First-principles data

crystal	symmetry	case	experiment	functional	remark	result
NbZrTa4C2N4	Cm	-	-	HISS	-	calculated band gap 0.00 eV
PbMn4Ba2Ge3	Amm2	-	-	PET-OMat-S (machine-learned potential)	doubtful: it relaxed to a cell whose proportions differ from the given one's by over 8%; without LO-TO splitting	top optical phonon 236 cm-1
Pb2TiBaO6	P4mm	-	-	PBEsol0	-	lowest optical phonon at the zone centre (negative if imaginary) -68.07 cm⁻¹
ZrO2	P42/nmc	+1% uniaxial strain along [100]	unstrained ZrO2 (tetragonal, P42/nmc): highest zone-centre phonon = 648 cm⁻¹ (powder, Raman spectroscopy)	PBEsol	without LO-TO splitting	top optical phonon 640 cm-1
TiSn2Se4Te2	C2/m	at p = 3 GPa	-	rVV10	-	lattice constant a 13.17 Å; lattice constant b 3.770 Å; lattice constant c 9.665 Å; density 6.032 g/cm³; mean distance to the nearest neighbour 2.683 Å; shortest distance from Te to its first shell of neighbours 2.862 Å
BiY6O12	R-3	uniaxially strained by -0.8% along [0001]	-	PBEsol	-	density of states within about 0.4 eV of the Fermi level 0.574 states/eV per atom; energy relative to the unstrained cell 0.562 meV/atom; uniaxial stress, positive in tension -1.659 GPa
AgTi	P-6m2	1/1 superlattice	AgTi (P4/mmm): volume = 17.17 Å³/atom (diffraction)	r2SCAN	-	volume 16.9 Å³/atom
Cd4CsP2As	P4/mmm	-	-	r2SCAN	-	energy of formation -0.31 eV/atom
CrVMoWC2	P4mm	-	-	r2SCAN	-	energy of formation -0.07 eV/atom
Co2FeSi	Fm-3m	-3.6% uniaxial strain along [001]	unstrained Co2FeSi (L2_1 full Heusler, Fm-3m): ordered moment = 2.6 μB (for Fe, 300 K, XMCD at L2)	LDA	-	density of states within about 0.2 eV of the Fermi level 1.346 states/eV per atom; mean Fermi velocity 2.003 10⁵ m/s; spin polarisation near the Fermi level -66.18 %; largest spin moment on one atom 2.439 μB; energy relative to the unstrained cell 2.800 meV/atom; uniaxial stress, positive in tension -3.025 GPa
MgSrSi4	P6/mmm	-	-	PET-MAD-S 1.6 (machine-learned potential)	-	bulk modulus 48 GPa
GaAgTe2	I-42d	uniaxially strained by -0.75% along [110]	unstrained GaAgTe2 (chalcopyrite, I-42d): band gap = 1.32 eV (300 K)	GW (G₀W₀@HSE06)	-	calculated band gap 1.43 eV